Calculated properties

With PBEsol, we obtain for tetragonal Ga3As2N5 (No. 119) a volume of 13 Å³/atom.

Calculations on Mo3Ru3P2 (Pm) with PBEsol yield a volume of 14 Å³/atom.

Calculations on monoclinic Sb4Se3Te3 (No. 12) with r²SCAN+D3(BJ)-ATM+SOC yield a volume of 31 Å³/atom.

Calculations on rhombohedral Al4C2Ge (No. 160) (at 6 GPa) with MACE-MPA-0 (machine-learned potential) (remark: doubtful: it relaxed to a cell whose proportions differ from the given one's by over 8%) yield a volume of 14 Å³/atom.

Calculations on tetragonal Al4NPAs2 (No. 82) with GFN1-xTB (tight binding) yield a volume of 19 Å³/atom.

With PBEsol, we obtain for trigonal Mn2NCl (No. 156) (spins alternating (11-20) planes) a volume of 13 Å³/atom.

With r2SCAN, we obtain for monoclinic LuCN (No. 12) a volume of 13 Å³/atom.

With PBE+D3(BJ), we obtain for trigonal ZrTe2 (No. 164) a volume of 28 Å³/atom.

Calculations on CdZnS2 (P-3m1) with PBEsol yield a volume of 18 Å³/atom.

Calculations on cubic Ni3Pd2Si3As6 (No. 217) with PBE yield a volume of 18 Å³/atom.

Calculations on CsCl-type AlSc (-1% biaxial strain in the (001) plane) with MACE-MPA-0 (machine-learned potential) yield a volume of 19 Å³/atom.

With PET-OMAD-S (machine-learned potential), we obtain for hexagonal InV4C3 (No. 194) (+3% biaxial strain in the (0001) plane) a volume of 11 Å³/atom.

Calculations on monoclinic NbYO4 (No. 13) (started as Pc) with PBEsol yield a volume of 12 Å³/atom. Measurements on NbYO4 (C2/c) find a volume of 12.36 Å³/atom (diffraction).

With PBEsol, we obtain for monoclinic Mo5W3N8 (No. 8) (+1% biaxial strain in the (001) plane) a volume of 10 Å³/atom.

Calculations on orthorhombic SiGe (No. 53) (-1% biaxial strain in the (001) plane) with Tersoff (force field) yield a volume of 21 Å³/atom.

With EAM (force field), we obtain for cubic AlPtW6 (No. 200) (+1% biaxial strain in the (001) plane) a volume of 17 Å³/atom.